LiCrS2 in C2/m, at 3 GPa
functional: GGA-PBEsol
theoretical band-gap energy: 0.66 eV

4H-gallium selenide
functional: RS-DDH
theoretical band-gap energy: 1.90 eV
measured: GaSe (P63mc): band gap 3.0 eV (film, 2 layers, 77 K, scanning tunnelling spectroscopy)

Föppl-structure lithium peroxide, initial space group P63/mmc
functional: HSEsol
theoretical band-gap energy: 4.25 eV
measured: optical gap 3.0 eV (powder, 295 K, UV/Vis diffuse reflectance)

Nb3CrC3 in R3m, -0.75% biaxial strain in the (0001) plane
functional: r²SCAN
theoretical band-gap energy: 0.00 eV

Cd2SeTe in P-4m2
functional: GLLB-SC
theoretical band-gap energy: 1.22 eV

NaCdF3 in R3c, [11-20] axis strained uniaxially by -1%
functional: DD-PBE0
theoretical band-gap energy: 8.33 eV

Cs2Te5 in C2/m
functional: r²SCAN
theoretical band-gap energy: 0.78 eV

Re5Si in Cmmm, constrained to the Re5Ga lattice
functional: AM05
theoretical band-gap energy: 0.00 eV

C22H12Se4 in P-1
functional: DD-RSH-CAM+SOC
theoretical band-gap energy: 2.90 eV

Cd5S2SeTe2 in Cm
functional: HSE
theoretical band-gap energy: 1.32 eV

Sr2Ca2Sb2Se in I4/mmm, constrained to the Sr2Ca2Sb2S lattice
functional: r²SCAN
theoretical band-gap energy: 1.13 eV

Tl2MgCl2I2 in I4/mmm, at 1.5 GPa
functional: HSE
theoretical band-gap energy: 3.82 eV

C16H16N2S4 in P-1
functional: HSE06+D3(BJ)
theoretical band-gap energy: 2.86 eV

Ir12Co2Ni in I4/m
functional: PBEsol+DMFT
theoretical band-gap energy: 0.00 eV

PdAuCu3In in P3m1
functional: HSEsol
theoretical band-gap energy: 0.00 eV

NpSi3 in P4/mmm, +2.4% biaxial strain in the (001) plane
functional: HSE
theoretical band-gap energy: 0.00 eV